Pd2GeSi [#99] / revTPSS (remark: doubtful) / average DOS within approximately ±0.2 eV of the Fermi level: 0.251 states/eV per atom
NbAlN2 [#156], lattice fixed to that of NbVN2 / MS2 / average DOS within approximately ±0.2 eV of the Fermi level: 0.514 states/eV per atom / Fermi-surface average of v_F: 2.929 10⁵ m/s
Ta3TiC4 [#47], uniaxially strained by +1.5% along [010] / DFT-PBE (remark: doubtful: the k-mesh, or the interpolation on it, may be too coarse) / average DOS within approximately ±0.2 eV of the Fermi level: 0.337 states/eV per atom
Co4GeP [#187] / DFT-PBE / average DOS within approximately ±0.2 eV of the Fermi level: 0.914 states/eV per atom
TaGe [#194] / DFT-PBEsol / average DOS within approximately ±0.2 eV of the Fermi level: 0.860 states/eV per atom
Li2AuSn [#216] / SCAN / average DOS within approximately ±0.2 eV of the Fermi level: 0.236 states/eV per atom / Fermi-surface average of v_F: 11.06 10⁵ m/s
MnSnBi [Fmmm] / WC / average DOS within approximately ±0.2 eV of the Fermi level: 0.624 states/eV per atom / spin polarization ratio near the Fermi energy: -19.86 % / maximum atom-resolved spin moment: 3.220 Bohr magnetons
Nb2Ta3C5 [#12] / rVV10 / average DOS within approximately ±0.2 eV of the Fermi level: 0.349 states/eV per atom
TiNb2TaC4 [P2/m], -1.2% biaxial strain in the (100) plane / DFT (LDA) / average DOS within approximately ±0.2 eV of the Fermi level: 0.342 states/eV per atom
Ba2MnCrO6 [#123] / DFT-PBE (remark: not the ground state) / average DOS within approximately ±0.2 eV of the Fermi level: 0.460 states/eV per atom / spin polarization ratio near the Fermi energy: 99.83 % / maximum atom-resolved spin moment: 2.949 Bohr magnetons
La2CoCuSb4 [#115], (001) in-plane biaxial strain of -0.75% / WC / average DOS within approximately ±0.2 eV of the Fermi level: 0.682 states/eV per atom / spin polarization ratio near the Fermi energy: -33.83 %
cobalt (Co) [#225] / revTPSS / average DOS within approximately ±0.2 eV of the Fermi level: 1.074 states/eV per atom / Fermi-surface average of v_F: 4.026 10⁵ m/s / spin polarization ratio near the Fermi energy: -72.65 % / maximum atom-resolved spin moment: 1.686 Bohr magnetons / energy relative to hcp: 13.41 meV/atom; vs measured: Co (cubic close-packed (fcc), nanocrystalline, Fm-3m): ordered moment 1.8 μB (film, 21.6 nm, for Co, 300 K, SQUID magnetometry)